C3Si2Sn [#156], under biaxial strain of -2% in the (0001) plane
functional: PET-OMAD-S (machine-learned potential)
remark: without LO-TO splitting
highest zone-center phonon: 921 cm-1

Al2As4InY [#123]
functional: PET-OMAD-S (machine-learned potential)
remark: without LO-TO splitting
highest zone-center phonon: 233 cm-1

ordered In0.5Ga0.5P [#156], under biaxial strain of -1.5% in the (0001) plane
functional: GGA-PBEsol
remark: without LO-TO splitting
highest zone-center phonon: 372 cm-1
measured: unstrained In0.5Ga0.5P (alloy, F-43m): highest zone-centre phonon 372 cm⁻¹ (infrared transmission)

ε-ZrH2 [I4/mmm]
functional: GGA-PBE
remark: without LO-TO splitting
highest zone-center phonon: 1293 cm-1